| Formula | Symmetry | System | Functional | Volume [Å³/atom] | lab value |
|---|---|---|---|---|---|
| Y₂Te₃ | Fddd | - | r²SCAN+rVV10 | 34.7 | - |
| ordered Mg₀.₂Hg₀.₈Te | I4̄ | - | DFT-r2SCAN | 35.1 | - |
| Ag₃PO₄ | P4̄3n | - | HSEsol | 13.3 | volume = 13.68 Å³/atom (diffraction) |
| Ir3Cu | R-3m | - | DFT-r2SCAN | 13.7 | - |
| Mg₈Cd₂₃GeSe₃₂ | P4̄2m | - | HSEsol | 27.5 | - |
| Mg₃Ni₂Si₂ | Immm | - | DFT-r2SCAN | 15.5 | - |
| SrPt₃Ag₂ | P6/mmm | - | DFT-r2SCAN | 19.5 | - |
| Hf6Rh7Al16 | Fm-3m | - | DFT-PBEsol | 15.6 | - |
| MgSc₂Se₄ spinel | - | - | DFT-r2SCAN | 24.9 | - |
| ZrW2O8 | P213 | - | r²SCAN+rVV10 | 17.6 | volume = 17.44 Å³/atom (diffraction) |
| Zr3O | R-3c | - | DFT-r2SCAN | 18.0 | volume = 17.83 Å³/atom (diffraction) |
| LiHgAsO4 | C2 | - | DFT-r2SCAN | 14.7 | - |
| stannite Cu₂HgSnSe₄ | I4̄2m | - | r²SCAN+rVV10 | 24.3 | volume = 24.25 Å³/atom (diffraction) |
| Mo4N3 | P63/mmc | - | DFT-r2SCAN | 10.9 | - |
| Zr9Te17 | P3m1 | no spin | r²SCAN+rVV10 | 32.3 | - |
| Hg₄BeTe₅ | I4̄ | - | r²SCAN+rVV10 | 31.7 | - |
| Ba3O | Cmme | - | DFT-r2SCAN | 55.5 | - |
| La8Hf15Ir16Au | P-4m2 | - | DFT-r2SCAN | 22.3 | - |
| Sn₆SiO₈ | P6₃mc | - | HSEsol | 17.7 | volume = 18.77 Å³/atom (diffraction) |
| Ba₃ZnO₄ | R3̄c | - | DFT-r2SCAN | 18.6 | - |
| Ba₂Ir₃O₁₀ | C2/m | - | DFT-r2SCAN | 13.0 | - |
| BaSr₂CoO₅ | I4/mcm | - | DFT-HSE06 | 15.4 | - |
| Zr₃₀(CN₂)N₃₄ | Cm | spin-paired calculation | DFT-r2SCAN | 12.8 | - |
| BaGa₄O₇ | C2/c | - | DFT-HSE06 | 15.1 | - |
| KRhSn | P4/nmm | - | DFT-r2SCAN | 27.7 | - |
| La₂InO₂ | I4/mmm | - | DFT-r2SCAN | 23.8 | - |
| Mg₈GaIr₇F₄₈ | R3̄ | - | DFT-r2SCAN | 12.4 | - |
| beta-ZrNI | - | - | optB86b-vdW | 21.0 | - |
| Sc₆Mg₂O | Fm3̄m | - | DFT-r2SCAN | 20.9 | - |
| BaHgO₂ | R3̄m | - | DFT-r2SCAN | 23.8 | BaHgO2 (P6322): volume = 20.59 Å³/atom (diffraction) |
| CaZn2As2 | P-3m1 | - | DFT-r2SCAN | 20.8 | volume = 21.03 Å³/atom (diffraction) |
| BaMnO₄ | Pnma | - | r²SCAN+rVV10 | 14.8 | volume = 15.10 Å³/atom (diffraction) |